Computed values

ScGaTi2NbSbO12 (space group #35), no spin by DFT-r2SCAN → density 5.17 g/cm³, cohesive energy 6.09 eV/atom
ErHgSn (space group P63/mmc) by DFT-r2SCAN (remark: 4f moments left out) → net moment 0.00 μB per atom
MoAlSi (space group #153) by r²SCAN, with independent particles → film's extinction coefficient k at 365 nm 2.10, film's refractive index n at 365 nm 4.04
KSrBiTeO6 (space group #2), temperature: 300, bands: hse06, carriers: holes, doping: 19 by AMSET (r²SCAN's bands fitted to HSE06's, with spin-orbit coupling) → Seebeck coefficient with 10¹⁹ holes per cm³ at 300 K by AMSET 222 μV/K
NaLuMg2Cd4Te8 (space group P-3m1) by r²SCAN+rVV10 → energy of formation -0.86 eV per atom
Ba8Bi10O27 (space group R-3) by DFT-r2SCAN → volume 16.7 Å³ per atom
Tl2In10Ge3Te19 (space group #5) by r²SCAN+rVV10 → density 5.85 g/cm³, energy above competing phases 44 meV/atom, cohesive energy 3.01 eV/atom
As2O2S (space group #1), gap: own, wavelength: 193, period: 100, width: 30, height: 150 by r²SCAN+rVV10, with independent particles → film's refractive index n at 193 nm 2.09, film's extinction coefficient k at 193 nm 1.29
YPO4 (space group P21/c) by DFT-r2SCAN → lattice thermal conductivity along a at 300 K by the Boltzmann equation in r2SCAN 3.92 W/(m K), lattice thermal conductivity along b at 300 K by the Boltzmann equation in r2SCAN 3.84 W/(m K), lattice thermal conductivity along c at 300 K by the Boltzmann equation in r2SCAN 3.69 W/(m K), free path beyond which half of the heat is carried at 300 K by the Boltzmann equation in r2SCAN 15.5 nm, mean lattice thermal conductivity with one isotope of each element at 300 K by the Boltzmann equation in r2SCAN 3.73 W/(m K), share of the heat-carrying phonons' scattering that is by four-phonon collisions at 300 K by the Boltzmann equation in r2SCAN 9.3 % [observed: YPO4 (I41/amd): thermal conductivity 12.02 W/(m K) (polycrystal, 98% dense, 293 K, from thermal diffusivity and specific heat)]
PdGaO2 (space group #194) by DFT-r2SCAN → bulk modulus 190 GPa
LaY3O6 (space group #206) by DD-r²SCANH with spin-orbit coupling → calculated band gap 6.53 eV
(0 0 1)-oriented ScHf3N surface (space group #31) by DFT-r2SCAN → surface energy 2.06 J/m²
orthorhombic FeSi2 by G0W0 from r²SCAN → calculated least direct gap by G0W0 with spin-orbit coupling 1.20 eV, calculated excess of the least direct gap over the band gap by G0W0 with spin-orbit coupling 0.01 eV
B4As3P (space group I-42m) by DFT-r2SCAN → bulk modulus 148 GPa
BiSc5Se4 (space group #71) by DFT-r2SCAN → calculated band gap 0.00 eV
(2 2 1)-oriented PaSi3 surface (space group #221) by DFT-PBEsol → surface energy 1.62 J/m²